Crystal & Symmetry & Theory & Remark & ω_max(Γ) [cm^-1] & expt. \\
\hline
calcium thioaluminate & I422 & DFT (r2SCAN) & without LO-TO splitting & 521 & - \\
Fr2NaH3 & I4/mmm & LDA+SOC & without LO-TO splitting & 817 & - \\
Sr2CuZnO4 & P4/mmm & DFT (PBEsol) & without LO-TO splitting & 749 & - \\
1T-palladium diselenide & - & hybrid DFT (HSE06) & without LO-TO splitting & 248 & PdSe2 (orthorhombic puckered pentagonal layered, Pbca): highest zone-centre phonon 271.5 cm⁻¹ (300 K, Raman) \\